DFT results

ordered ZnS0.5Se0.5 (#115), neutral Cu_i defect, 32-atom simulation cell; PBEsol; computed largest Eg near the Fermi energy: 1.321 eV; computed energy gap between occupied and unoccupied states: 0.000 eV
BPS4 (#82), Hg_B defect, 1 in every 5 substituted; PBEsol+D3(BJ); computed largest Eg near the Fermi energy: 2.290 eV; computed energy gap between occupied and unoccupied states: 0.000 eV [experiment: undoped BPS4 (alloy, Ibam): band gap 3.3 eV (UV-vis-NIR spectroscopy)]
ScInGaN3 (#156); HSE06; computed largest Eg near the Fermi energy: 2.918 eV; computed energy gap between occupied and unoccupied states: 2.918 eV
Ga5P2As3 (Cm), neutral P vacancy, 30-atom cell; LDA; computed largest Eg near the Fermi energy: 0.221 eV; computed energy gap between occupied and unoccupied states: 0.000 eV [experiment: undoped GaAs0.6P0.4 (alloy, F-43m): band gap 1.91 eV (300 K)]